DFT results

1. trigonal Ga2NSb [P3m1, no. 156]: HISS density of states within about 0.4 eV of the Fermi level 0.211 states/eV per atom
2. tetragonal CrO [P4_2/mmc, no. 131], -2.4% biaxial strain in the (001) plane, other dimensions held: HSE06 hybrid DFT largest spin moment on one atom 3.374 μB
3. Nb11Mo [Cmmm]: PET-OMat-S (machine-learned potential) shear modulus (Hill average) 13.93 GPa, Young's modulus (Hill average) 40.70 GPa, Poisson's ratio (Hill average) 0.461, longitudinal speed of sound in a polycrystal 4.760 km/s, transverse speed of sound in a polycrystal 1.275 km/s, elastic Debye temperature 165.1 K
4. trigonal Ga8As3Sb5 [P3m1, no. 156], +0.75% shear strain between [11-20] and [1-100]: r2SCAN meta-GGA energy relative to the unstrained cell 0.184 meV/atom, shear stress 0.288 GPa
5. monoclinic Hg3Sn2Se2Te3 [C2/m, no. 12]: DFT (PBEsol) computed band gap 0.0 eV
6. Cu4SiGeTe6 [Cm], -2.4% biaxial strain in the (100) plane: AM05 density of states within about 0.4 eV of the Fermi level 0.238 states/eV per atom
7. monoclinic Pt4S5Te3 [Pm, no. 6], +1.5% shear strain between [100] and [010]: DFT-LDA density of states within about 0.4 eV of the Fermi level 0.296 states/eV per atom
8. InGa2Al4N7 [R3m]: r2SCAN-L hole mass (harmonic mean over directions) 0.788 m_e
9. hexagonal NaNbS2 [P-6m2, no. 187], -3% biaxial strain in the (0001) plane: HSE06 hybrid DFT volume 17 Å³ per atom; vs experiment: unstrained NaNbS2 (P63/mmc): volume 17.81 Å³/atom (diffraction)
10. Zr2TiPtSe8 [P2/m], at 4 GPa: r2SCAN+D3(BJ) density of states within about 0.4 eV of the Fermi level 0.187 states/eV per atom
11. HfTi4N [C2/c]: DFT (PBEsol) volume 15 Å³ per atom
12. tetragonal NiCo2Ge2 [P4/mbm, no. 127]: SG4 computed band gap 0.0 eV
13. bcc V: DFT (PBEsol) volume 13 Å³ per atom; vs experiment: volume 13.86 Å³/atom (diffraction)
14. monoclinic Ti2Mo5 [C2/m, no. 12]: r2SCAN meta-GGA density 8.721 g/cm³, mean distance to the nearest neighbour 2.688 Å, lattice constant a 10.04 Å, lattice constant b 3.145 Å, lattice constant c 7.006 Å, β of the conventional cell 97.88 °
15. orthorhombic K2SnAs2 [Ibam, no. 72]: DFT (PBEsol) volume 33 Å³ per atom
16. cubic Lu4P3Bi [Pm-3m, no. 221]: MACE-MPA-0 (machine-learned potential) formation energy -1.2 eV per atom